Calculated properties

According to DFT (PBEsol), rhombohedral antimony (space group R$\bar{3}$m) (at 1 GPa) has a volumetric strain of -2.065 %.

At the DFT (PBE) level, Pt4Zn3Sn3 (space group P2/m) shows a d$_{avg}$ (Sn site to first-shell neighbours) of 2.952 Å.

At the DFT-LDA level, gamma-germanium telluride (space group Pnma) (remark: doubtful) shows a cell volume per atom of 25.0 A^3/atom. Measurements on GeTe (Fm-3m) find a volume of 27.16 Å³/atom (diffraction).

According to MACE-MPA-0+D3(BJ) (machine-learned potential), ordered Cd$_{0.5}$Zn$_{0.5}$O (space group P3m1) ((0001)-plane biaxial strain: +2%) has a strain energy of 4.944 meV per atom and a ⟨σ$_{∥}$⟩ (tension positive) of 2.723 GPa.

At the DFT (PBEsol) level, Fe7CoNi6 (space group P4/mmm) (+2.4% uniaxial strain along [001], other dimensions held) shows a mean distance to the closest neighbouring atom of 2.464 Å, a shortest Co nearest-neighbour distance of 2.464 Å and a distance from cobalt to the furthest atom in its first coordination sphere of 2.511 Å.

At the DFT (PBEsol) level, niobium nitride (space group Fm$\bar{3}$m) shows a ΔE$_{f}$ of -1.41 eV/atom. Experiment gives NbN (hexagonal) a formation enthalpy of -56.8 kcal/mol, or -1.23 eV/atom.

At the GFN1-xTB (tight binding) level, Ga6PAs5 (space group Cm) (-1.5% biaxial strain in the (001) plane) shows a strain energy of 4.034 meV per atom and a ⟨σ$_{∥}$⟩ (tension positive) of -1.862 GPa.

At the PET-OMat-S (machine-learned potential) level, GaY4N5 (space group R3m) (remark: without LO-TO splitting) shows an ω$_{max}$(Γ) of 613 1/cm.

According to PBE+U, MnO$_{7}$P$_{2}$ (space group P2$_{1}$) has a cell parameter a of 4.774 Å, a length of lattice vector b of 7.886 Å, a c-axis length of 6.889 Å and a lattice angle β of the conventional cell of 105.8 degrees.

At the PW91 level, MnPd$_{2}$Sb (space group P4/mmm) ((110)-layered antiferromagnetic order) shows a DOS within ~0.4 eV of E$_{F}$ of 0.598 states/eV per atom and a maximum site-projected spin moment of 3.899 μ_B. Experiment gives MnPd2Sb (Fm-3m) an ordered moment of 4.4 μB (for Mn, magnetic and neutron diffraction study).

According to HSE06@PBE, ordered GaP$_{0.5}$As$_{0.5}$ (space group P3m1) (uniaxially strained by -0.8% along [0001]) has a calculated minimum direct band gap of 1.459 eV. As measured, GaP0.5As0.5 (alloy, F-43m) has a smallest direct gap of 2.04 eV (polycrystal, 1e+17 carriers per cm³, 300 K, electroreflectance).

At the DFT (PBE) level, ordered Hf$_{0.5}$Zr$_{0.5}$N (space group C2/m) shows a cell volume per atom of 11.9 A^3/atom.

At the DFT (PBEsol) level, HfNi$_{6}$Ta (space group P$\bar{6}$m2) ((11$\bar{2}$0)-plane biaxial strain: +1%) shows a DOS within ~0.2 eV of E$_{F}$ of 0.465 states/eV per atom, a strain energy of 2.893 meV per atom and a ⟨σ$_{∥}$⟩ (tension positive) of 3.988 GPa.

At the GW (G₀W₀@PBE) level, GaAlAsSb (space group P3m1) shows a calculated bandgap energy of 0.78 eV.

At the DFT (PBE) level, Cu$_{2}$Zn (space group I4/mmm) ((001) plane strained biaxially by +2%, remaining dimensions unchanged) (remark: doubtful) shows a strain energy of 7.031 meV per atom.

According to DFT (PBEsol), α-gallium oxide (space group R$\bar{3}$c) has a cell volume per atom of 9.7 A^3/atom. Experimentally, Ga2O3 (C2/m) has a volume of 10.44 Å³/atom (273 K, diffraction).

According to PBE+D3(BJ), Ga$_{5}$InN$_{6}$ (space group R3) ((11$\bar{2}$0)-plane biaxial strain: -0.8%) has a calculated minimum direct band gap of 1.327 eV.

According to DFT (PBE), CCl$_{2}$P$_{2}$Sr$_{2}$ (space group C2/m) has a shortest P nearest-neighbour distance of 1.645 Å and a distance from phosphorus to the furthest atom in its first coordination sphere of 1.645 Å.

According to DFT (PBEsol), Sb$_{3}$Y$_{5}$ (space group P6$_{3}$/mcm) (uniaxially strained by -1% along [1$\bar{1}$00]) has a mean transverse strain ε$_{trans}$ of 0.279 %.

At the PET-MAD-S 1.6 (machine-learned potential) level, NaCl-type rubidium hydride ((001) plane strained biaxially by +1.5%, remaining dimensions unchanged) shows a lowest Γ-point phonon frequency excluding acoustic modes (imaginary reported as negative) of 402.1 1/cm.

At the HSE06 hybrid DFT level, CdSnO3 (space group Pnma) shows a calculated minimum direct band gap of 2.497 eV. Measurements on it find a band gap of 3.0 eV (powder).

At the DFT (PBE) level, Cs2IBr (space group P4/mmm) shows a cell parameter a of 4.531 Å, a c-axis length of 9.080 Å, a crystallographic density D$_{x}$ of 4.210 g/cm^3 and a mean distance to the closest neighbouring atom of 3.896 Å.

At the r2SCAN meta-GGA level, GeHf$_{2}$O$_{8}$Ti (space group P2) (uniaxially strained by +1.5% along [001]) (remark: doubtful) shows a CBM effective mass of 1.29 m₀.

At the DFT (PBEsol) level, cubic cesium lead fluoride (space group Pm$\bar{3}$m) (uniaxially strained by +0.75% along [001]) shows a m$_{h}$* (harmonic average over directions) of 0.320 m₀, a strain energy of 0.167 meV per atom and a uniaxial stress (+ tensile, − compressive) of 0.625 GPa.

According to GFN1-xTB (tight binding), ordered Si$_{0.5}$Sn$_{0.5}$ (space group Fm$\bar{3}$m) ((001)-plane biaxial strain: +0.75%) has a strain energy of 2.078 meV per atom and a ⟨σ$_{∥}$⟩ (tension positive) of 2.115 GPa.

According to DFT-LDA, C54 titanium disilicide (space group Fddd) ((001)-plane biaxial strain: +1%) has a cell parameter a of 4.780 Å, a length of lattice vector b of 8.219 Å, a c-axis length of 8.428 Å, a crystallographic density D$_{x}$ of 4.173 g/cm^3, a mean distance to the closest neighbouring atom of 2.513 Å and a shortest Ti nearest-neighbour distance of 2.522 Å. When TiSi2 (Fddd) is measured, a = 4.8, b = 8.268, c = 8.552 Å (diffraction, on the paper's own axes). When unstrained TiSi2 (Fddd) is measured, the density is 4.13 g/cm³ (pycnometry).

At the GFN1-xTB (tight binding) level, ordered In$_{0.8}$Ga$_{0.2}$P$_{0.4}$As$_{0.6}$ (space group R3m) ((11$\bar{2}$0)-plane biaxial strain: -0.5%) shows a strain energy of 0.341 meV per atom and a ⟨σ$_{∥}$⟩ (tension positive) of -0.418 GPa.

At the DFT-LDA level, Al$_{3}$AuHf$_{2}$ (space group R$\bar{3}$m) ((11$\bar{2}$0)-plane biaxial strain: +1.2%) shows a relative change in the (11$\bar{2}$0) interplanar spacing of -0.725 %.

At the DFT (PBEsol) level, Y3AlO6 (space group Cm) (-2.4% biaxial strain in the (001) plane) shows a cell parameter a of 12.88 Å, a length of lattice vector b of 3.374 Å, a c-axis length of 6.167 Å, a crystallographic density D$_{x}$ of 4.830 g/cm^3, a mean distance to the closest neighbouring atom of 2.002 Å and a shortest Y nearest-neighbour distance of 2.117 Å.

At the MACE-MPA-0 (machine-learned potential) level, IrOS (space group Cmmm) (remark: without LO-TO splitting) shows an ω$_{max}$(Γ) of 556 1/cm.

At the DFT-LDA level, ordered Hg$_{0.4}$Zn$_{0.6}$O (space group R3m) shows a cell volume per atom of 13.2 A^3/atom.

According to DFT (PBEsol), a sheet of Ga2TeSe (+2% uniaxial strain in its plane, at right angles to a shortest lattice vector, other dimensions held) (remark: without LO-TO splitting) has an ω$_{max}$(Γ) of 293 1/cm.